Simulation summary

Calculations on a sheet of TaNbMo2Se8 (uniaxial ΔL/L0 = +0.75% along the in-plane direction orthogonal to a shortest lattice vector) with DFT-PBE yield a work function of 5.45 eV. With r2SCAN+SOC, we obtain for Cu3Au-type ZrIr3 a bulk modulus of 288 GPa. Calculations on WNbS2Se2 (P3m1, no. 156) with rev-vdW-DF2 yield a volume of 19.9 Å³ per atom. With DFT-PBEsol, we obtain for Tl2SnCl6 (Fm-3m) (-1.2% biaxial strain in the (001) plane) a volume of 26.5 Å³ per atom. Measurements on unstrained Tl2SnCl6 (Fm-3m) find a volume of 27.53 Å³/atom (diffraction).